DFT results

compound & space group & method & volume [Å³ per atom] & experimental value \\
\hline
monoclinic C$_6$H$_2$CdN$_2$O$_4$ & P2$_1$/c & r2SCAN+rVV10 & 10.8 & volume = 11.25 Å³/atom (298 K, diffraction) \\
monoclinic AuCePbTe$_3$ & P2$_1$/m & r2SCAN+rVV10 & 30.9 & - \\
orthorhombic ZnGdFrTe$_3$ & Cmcm & r2SCAN+rVV10 & 36.8 & - \\
hexagonal HfS$_2$ & P6$_3$/mmc & r2SCAN+rVV10 & 24.5 & - \\
hexagonal Al$_3$PdNiCoZr$_3$ & P$\bar{6}$ & r2SCAN & 16.4 & - \\
Mn2PaSe6 & C2/m & r2SCAN+rVV10 & 24.4 & - \\
tetragonal Cu$_5$GeP & P4/mmm & r2SCAN & 12.9 & - \\
rhombohedral Zr$_2$Mg$_2$C & R$\bar{3}$m & r2SCAN & 19.9 & - \\
WRuB & Pnma & r2SCAN & 11.7 & - \\
tetragonal PaFr$_2$OCl$_5$ & I4mm & r2SCAN+rVV10 & 32.5 & - \\
K2Ag2NpSe4 & C2/m & r2SCAN+rVV10 & 26.3 & - \\
hexagonal MnLa$_6$Sb$_2$ & P$\bar{6}$2m & r2SCAN+rVV10 & 32.7 & - \\
rhombohedral RuTi$_3$Te$_6$ & R$\bar{3}$ & r2SCAN & 24.4 & - \\
triclinic HfFrCl$_{14}$ & P1 & r2SCAN+rVV10 & 30.1 & - \\
Ag2HgCdF8 & F222 & r2SCAN & 13.7 & - \\
monoclinic CuF$_2$ & C2/m & r2SCAN+U & 11.4 & CuF2 (P21/c): volume = 11.57 Å³/atom (diffraction) \\
triclinic C15H8BrNS2 & P-1 & r2SCAN+rVV10 & 11.7 & - \\
Y3PdPt2In2Sn & Amm2 & r2SCAN & 21.6 & - \\
monoclinic RhNiY$_2$O$_6$ & C2/m & r2SCAN+U & 11.4 & - \\
orthorhombic Pd$_2$Hf & Cmcm & r2SCAN & 16.7 & - \\
orthorhombic Bi$_2$FrF$_7$ & Cmmm & r2SCAN & 19.9 & - \\
monoclinic IrNiCo & C2/m & r2SCAN & 12.1 & - \\
Pb2InAlS5 & Cmc21 & r2SCAN & 23.5 & - \\
Co2CuAl3 & P4/mmm & r2SCAN & 11.9 & - \\